Calculated properties

Crystal; Space group; System; Functional; Remark; Result; experiment
SnCuAg2; P2_1/m; +0.5% uniaxial strain along [001]; PBEsol; -; volume 16.8 Å³ per atom; -
TiTaNbC3; I4mm; -0.8% biaxial strain in the (001) plane; MS2; -; electronic density of states near the Fermi level (within about 0.2 eV) 0.323 states/eV per atom; -
TaSi4CGe4; R3m; -; PET-MAD-S 1.6 (machine-learned potential); -; volume 19.3 Å³ per atom; -
TiSSe; P3m1; -; rev-vdW-DF2; -; volume 20.5 Å³ per atom; -
Sn2HfBa3O9; P-3m1; -; PBEsol; -; calculated smallest direct gap 2.787 eV; -
WZ indium phosphide; -; -; r2SCAN; -; volume 25.7 Å³ per atom; InP (F-43m): volume 25.03 Å³/atom (diffraction)
lead iron tantalate; P4/mmm; +0.8% biaxial strain in the (001) plane; PBEsol; not the ground state; "lattice parameter a 3.974 Å; cell length c 7.955 Å; density 9.874 g/cm3; mean nearest-neighbour distance 2.111 Å; d_min(Pb–first shell) 2.630 Å; maximum first-shell Pb–neighbour separation r_max 3.005 Å"; -
W2S3Se; Cm; -1.5% uniaxial strain along [010]; HSE06@PBE; -; calculated bandgap 1.35 eV; -